Computed values

With sX-LDA, we obtain for zinc-blende boron nitride (shear strain of +2.25% between the [110] and [001] directions) a theoretical electronic band gap of 5.47 eV. Measurements on unstrained BN (zinc blende, F-43m) find a band gap of 6.1 eV (indirect).
Calculations on cubic Zn$_4$OS$_3$ in P$\bar{4}$3m with OFR2 yield a theoretical electronic band gap of 1.15 eV.
With TM, we obtain for monoclinic Co$_2$Ir$_2$Ni in Cm a theoretical electronic band gap of 0.00 eV.
With HSE, we obtain for rhombohedral magnesium germanium nitride (MgGeN$_2$) in R$\bar{3}$m a theoretical electronic band gap of 3.76 eV. Measurements on MgGeN2 (Pna21) find a band gap of 4.28 eV (film, optical transmittance).
Calculations on TiVAl2 in I4/mmm with MS2 yield a theoretical electronic band gap of 0.00 eV.
Calculations on Cd2GeSiAs2P2 in C2 with HSE yield a theoretical electronic band gap of 1.59 eV.
With r²SCAN-L, we obtain for rhombohedral Lu$_2$RhNi$_3$ in R$\bar{3}$m a theoretical electronic band gap of 0.00 eV.
Calculations on trigonal CaMn$_2$O$_8$ in P$\bar{3}$m1 with HSE06+D3 (remark: doubtful: it relaxed to a cell whose proportions differ from the given one's by over 8%) yield a theoretical electronic band gap of 3.11 eV.